First-principles data

At the HSE06 level, the AlBNP(11-20) surface (P3m1) (slab thickness = 4.7 Å) shows a calculated direct band gap of 2.434 eV.

At the r²SCAN level, a neutral v_Zr center (6-fold site) in Zr3N4 (R-3m) (28-atom supercell) (remark: doubtful: the moment doesn't fit the electron count, so bands are partly filled on this k-mesh) shows a net μ_spin per cell of 3.08 Bohr magnetons and a largest atomic spin magnetic moment of 0.301 Bohr magnetons.

According to PBEsol, a (10-11) film of HfB2 (about 15 Å thick) has an a-axis length of 3.127 Å, a b-axis length of 8.768 Å, an average nearest-neighbor distance of 2.010 Å and a separation of the outermost nuclei along the surface normal of 13.27 Å.

According to MACE-MPA-0 (machine-learned potential), TaCo2 (Cmcm) has a mean atomic volume of 12.8 Å³/atom. Experiment gives TaCo2 (Fd-3m) a volume of 12.59 Å³/atom (diffraction).

According to HSE06, the SrMgPdAg(11-20) surface (R3m) (slab thickness = 11.5 Å) has a work function φ of 3.23 eV.

At the SG4 level, the Ti8In(001) surface (I4/mmm) (slab thickness = 7.8 Å) shows a work function φ of 3.81 eV.

At the r2SCAN+SOC level, YAu2Ga2 (P4/nmm) shows a N(E) within ~0.2 eV of E_F of 0.425 states/eV per atom.

At the r²SCAN level, the La2Ni2In(100) surface (P4/mbm) (slab thickness = 7.5 Å) shows a surface formation energy of 1.11 J m⁻².

According to PBEsol, a Nb_Cu center in delafossite LaCuO2 (on 1 of 8 sublattice sites) has a net μ_spin per cell of 2 Bohr magnetons and a largest atomic spin magnetic moment of 1.242 Bohr magnetons.

According to r²SCAN, a neutral La-on-Al antisite in MgLa2Al (P4/mmm) (32-atom cell) has a N(E) within ~0.4 eV of E_F of 0.826 states/eV per atom.

At the WC level, the (0001) surface of Cu6Al (R-3m) (14.3 Å film) (remark: doubtful: it includes the strain energy of another functional's geometry) shows a surface formation energy of 1.96 J m⁻².

According to r2SCAN+SOC, Ga substituting for Ge (site 3 of 3) in La2Pt3AgGe4 (C222) (1 in 12) (remark: doubtful: it includes the strain energy of another functional's geometry) has a substitutional energy of 0.03 eV.

At the HSEsol level, the Au5Zn2Ga2(100) surface (C2/m) (slab thickness = 13.8 Å) shows a N(E) within ~0.2 eV of E_F of 0.269 states/eV per atom.

At the PBEsol level, the Co2NiCu2(10-11) surface (R-3m) (slab thickness = 4.3 Å) shows a magnetic moment of 0.85 μB/atom.

At the PBEsol+D3 level, a neutral v_Au center in ordered Cs0.5K1.5AuSb (Pm) (relative to the pure elements, supercell of 32 atoms) (remark: doubtful: it includes the strain energy of another functional's geometry) shows an E_form of 0.88 eV.

According to HISS, an As_N center (site 1 of 3) in Hf6CN5 (R-3) (on 1 of 20 sublattice sites) has a N(E) within ~0.4 eV of E_F of 0.157 states/eV per atom.

At the PBEsol level, a neutral v_Pd center in Sc3Pd2Ge4 (C2/m) (relative to the pure elements, supercell of 27 atoms) shows an E_form of 1.49 eV.

According to HSE06, Hg3ZnSeTe3 (R3m) has a calculated energy separation between the highest filled and lowest empty states of 0.000 eV.

According to HSE06, a Fe_Ni center in Ni2Zn3Ge (Fd-3m) (on 1 of 8 sublattice sites) has a substitutional energy of 1.15 eV.

According to HLE16, a Lu_Sc center in LiScPdGe (F-43m) (with 12.5% lutetium) has a calculated largest energy gap near the Fermi level of 0.310 eV and a calculated energy separation between the highest filled and lowest empty states of 0.310 eV.

According to OFR2, HfSb2 (P4/nmm) has a mean atomic volume of 23.7 Å³/atom. When HfSb2 (Pnnm) is measured, the volume is 24.00 Å³/atom (diffraction).

At the r²SCAN level, the La2Ni3Si2(001) surface (C2/m) (slab thickness = 5.9 Å) shows a calculated band gap E_g of 0.00 eV.

At the PBEsol+SOC level, Cs4In2SeCl9 (Cm) (two solute atoms far from each other) shows a net μ_spin per cell of 1.929 Bohr magnetons, a largest atomic spin magnetic moment of 0.467 Bohr magnetons and a max. abs. orbital moment on a single atom of 0.199 Bohr magnetons.

At the MACE-MPA-0 (machine-learned potential) level, a Re_Cu center (site 1 of 2) in kesterite-type Cu2ZnGeS4 (on 1 of 10 sublattice sites) shows a substitutional energy of 3.14 eV.